Simulation summary

compound  symmetry  system  functional  remark  result  experimental value
NaCs2Cl3  P-3m1  neutral vacancy on the chlorine sublattice (3-fold site), supercell of 24 atoms  PBE  doubtful: the moment doesn't fit the electron count, so bands are partly filled on this k-mesh  total spin magnetic moment of the cell 0.778 μB; largest single-site spin moment (m_max) 0.112 μB  -
ordered W0.5Mo0.5SSe  P-6m2  neutral vacancy on the selenium sublattice, (0001) biaxial strain ε = -1.5% (indexed on the ordered crystal's axes), 24 atoms per cell  HSE06  -  calculated maximum gap around the Fermi energy 0.812 eV; calculated E_LUMO − E_HOMO 0.812 eV  W0.5Mo0.5SSe (alloy, P63/mmc): optical gap = 1.74 eV (nanostructure, UV-Vis absorbance)